{"compound": "MoRu4", "space_group": "P-6m2", "system": "-2% (0001) biaxial strain", "method": "PET-OMat-S (machine-learned potential)", "elastic strain energy [meV/atom]": 20.61, "average in-plane stress (tensile positive) [GPa]": -12.37}
{"compound": "ZrTe2", "system": "two-dimensional (2D) nanosheet, in the TiTe2 lattice", "method": "r²SCAN", "calculated E_g [eV]": 0.00}
{"compound": "BaHgO2", "space_group": "R-3m", "system": "[1-100] axis strained uniaxially by +0.8%", "method": "DFT-LDA", "remark": "doubtful", "directional harmonic mean hole mass ⟨1/m_h*⟩⁻¹ [m_e]": 1.157}
{"compound": "rutile TiO2", "space_group": "P42/mnm", "system": "-2.4% uniaxial strain along [001]", "experiment": "unstrained TiO2 (anatase, I41/amd): electron mass = 1 m_e (single crystal)", "method": "PBE+D3(BJ)-ATM", "remark": "doubtful", "effective mass of electrons [m_e]": 0.81}
{"compound": "SbAgSn2In2", "space_group": "P-6m2", "method": "GGA-PBEsol", "remark": "doubtful: the k-mesh, or the interpolation on it, may be too coarse", "DOS within ~0.2 eV of E_F [states/eV per atom]": 0.374}
{"compound": "Ti2MoPtSi4", "space_group": "Pm", "system": "+2% (001) biaxial strain", "method": "r²SCAN", "a [angstrom]": 4.917, "b [angstrom]": 3.814, "c [angstrom]": 6.309, "crystallographic density D_x [g cm⁻³]": 7.045, "avg. NN distance r_NN [angstrom]": 2.442, "distance from molybdenum to the closest atom in its first coordination shell [angstrom]": 2.540}
{"compound": "BaCaZrTiO6", "space_group": "F-43m", "method": "GGA-PBEsol", "volume per atom [Å^3/atom]": 13.0}
{"compound": "ordered Ge1.5Sn1.5N4", "space_group": "P-6", "method": "GGA-PBE", "remark": "without LO-TO splitting", "ω_max(Γ) [cm^-1]": 819}
{"compound": "Ti4Pt3PdSi8", "space_group": "Pm", "method": "BLYP", "remark": "doubtful: it includes the strain energy of another functional's geometry", "formation energy per atom [eV atom⁻¹]": -0.31}
{"compound": "RhCo", "space_group": "P-6m2", "method": "SevenNet-l3i5 (machine-learned potential)", "volume per atom [Å^3/atom]": 12.6}
{"compound": "Sc", "space_group": "Fm-3m", "experiment": "Sc (P63/mmc): Young's modulus = 75.2 GPa (298 K); Sc (hexagonal, P63/mmc): shear modulus = 29.1 GPa", "method": "r²SCAN", "DOS within ~0.2 eV of E_F [states/eV per atom]": 1.926, "⟨v_F⟩ [10⁵ m/s]": 2.742, "Hill shear modulus [GPa]": 17.46, "Hill-averaged Young's modulus [GPa]": 47.02, "second-order elastic constant C11 [GPa]": 61.86, "second-order elastic constant C12 [GPa]": 45.84}
{"compound": "Cd2BeS2Se", "space_group": "Imm2", "method": "PET-OMAD-S (machine-learned potential)", "incompressibility [GPa]": 65}
{"compound": "Ru5Ni", "space_group": "P-6m2", "method": "SevenNet-0 (machine-learned potential)", "second-order elastic constant C44 [GPa]": 29.84}
{"compound": "stannite-type Cu2ZnSnS4", "system": "-0.8% (001) biaxial strain", "experiment": "unstrained Cu2ZnSnS4 (I-4): volume = 20.02 Å³/atom (293 K, diffraction)", "method": "GGA-PBE", "volume per atom [Å^3/atom]": 20.4}
{"compound": "PdNiGeSi", "space_group": "Pmn2_1", "system": "+0.5% (100) biaxial strain", "method": "revPBE", "DOS within ~0.2 eV of E_F [states/eV per atom]": 0.331, "elastic strain energy [meV/atom]": 0.218, "average in-plane stress (tensile positive) [GPa]": 0.426}
{"compound": "InAlS3", "space_group": "P63/mmc", "method": "r2SCAN+rVV10", "calculated smallest direct gap [eV]": 1.551}
{"compound": "Zr2TaNbN4", "space_group": "P-6m2", "system": "+1.5% (11-20) biaxial strain", "method": "GGA-PBE", "(11-20) out-of-plane strain [%]": -0.887}
{"compound": "MgCdHgSe3", "space_group": "P3m1", "method": "GGA-PBEsol", "lowest optical-branch frequency at the BZ center (negative for an imaginary mode) [cm^-1]": 23.34}
{"compound": "tetragonal PbTiO3", "space_group": "P4mm", "system": "+1.5% uniaxial strain along [110]", "method": "GGA-PBE", "elastic strain energy [meV/atom]": 1.587, "σ (uniaxial, tension positive) [GPa]": 2.431}
{"compound": "ordered Ga0.375Al0.625N", "space_group": "Cm", "method": "GGA-PBE", "effective mass of electrons [m_e]": 0.27}
{"compound": "Mg2H2SnO5", "space_group": "Imm2", "method": "GGA-PBEsol", "volume per atom [Å^3/atom]": 13.9}
{"compound": "WMoS2Se2", "space_group": "P-6m2", "system": "+2% uniaxial strain along [1-100]", "method": "PET-OMat-S+D3(BJ) (machine-learned potential)", "volume per atom [Å^3/atom]": 18.9}
{"compound": "Mn3Se2", "space_group": "P4mm", "system": "sheared by +4.5% between the [100] and [001] axes", "method": "WC", "magnetic moment per atom [μB/atom]": 1.51}
{"compound": "ordered In1.5Ga0.5S3", "space_group": "R3", "method": "MACE-MPA-0 (machine-learned potential)", "lowest optical-branch frequency at the BZ center (negative for an imaginary mode) [cm^-1]": 57.52}
{"compound": "CaZn3Se4", "space_group": "Amm2", "method": "MACE-MPA-0 (machine-learned potential)", "volume per atom [Å^3/atom]": 27.9}
{"compound": "GeVN2F2", "space_group": "Pm", "method": "r²SCAN", "magnetic moment per atom [μB/atom]": 0.17}
{"compound": "Pb3SnTe4", "space_group": "P4/mmm", "method": "PET-OMAD-S (machine-learned potential)", "volume per atom [Å^3/atom]": 32.9}
{"compound": "ordered In0.5Al0.5N", "space_group": "R3m", "system": "under 8 GPa", "experiment": "In0.5Al0.5N (alloy, wurtzite, P63mc): optical gap = 2.56 eV (film, sputtered on sapphire, degenerate n-type 10^20-10^21 cm-3, Burstein-Moss shifted)", "method": "PBE0@PBE", "calculated E_g [eV]": 2.69}
{"compound": "CoO2", "system": "two-dimensional (2D) nanosheet, ε_yy = +3.2%, other strain components zero, y in-plane and ⊥ shortest lattice vector", "method": "r²SCAN", "ionization potential (IP) [eV]": 8.11}
{"compound": "rock-salt SrSe", "space_group": "Fm-3m", "experiment": "melting point = 1873 K (phase diagram)", "method": "r²SCAN", "T_m [K]": 2536}
{"compound": "AlCu", "space_group": "R-3m", "system": "on the lattice of PtCu", "method": "GGA-PBEsol", "avg. NN distance r_NN [angstrom]": 2.634, "mean bond length between the Al site and its 12 nearest neighbours [angstrom]": 2.667}
{"compound": "Nb4CN3", "space_group": "P-3m1", "method": "PET-MAD-S 1.6 (machine-learned potential)", "remark": "without LO-TO splitting", "ω_max(Γ) [cm^-1]": 705}